Computed values

crystal  symmetry  case  functional  remark  result  observed
Mg₃HgSTe₃  Pmm2  -1% axial strain in the [100] direction  PBE0+D3(BJ)-ATM  -  calculated smallest direct gap 2.606 eV  -
cubic GeTe  -  -  SevenNet-0 (machine-learned potential)  -  incompressibility 59 GPa  GeTe (R3m): bulk modulus = 36.7 GPa (resonant ultrasound spectroscopy at room temperature)
Ti4C3  R-3m  -1.5% biaxial strain in the (10-10) plane  GFN1-xTB (tight binding)  doubtful: it relaxed to a cell whose proportions differ from the given one's by over 8%  average volume per atom 12.4 A^3/atom  -
MnFeCl₄  -  2D slab  PBEsol+U  -  calculated E_gap 2.84 eV  -
Mn₃Fe₄Ni  C2/m  -  DFT-PBEsol  -  formation enthalpy 0.11 eV per atom  -
B20 CoGe  P2₁3  -  PET-OMat-S (machine-learned potential)  without LO-TO splitting  highest optical phonon frequency at Γ 281 cm^-1  -
SbGaNP  Pm  +1.5% uniaxial strain along [001]  r2SCAN+D4  -  mean density of states in a window of roughly ±0.2 eV centred on EF 0.093 states/eV per atom  -
CuAlCl₄  P4̄2c  +0.5% axial strain in the [001] direction  PBE+D3(BJ)  -  average volume per atom 23.7 A^3/atom  unstrained CuAlCl4 (Pna21): volume = 25.06 Å³/atom (293 K, diffraction)